## L12 Ni3Fe
MACE-MPA-0 (machine-learned potential) results
volume: 11.2 Å³/atom
lab value: volume 11.14 Å³/atom (diffraction)

## hcp Mg, -1% (0001) biaxial strain
GGA-PBEsol results
volume: 22.1 Å³/atom
lab value: unstrained Mg (P63/mmc): volume 23.79 Å³/atom (diffraction)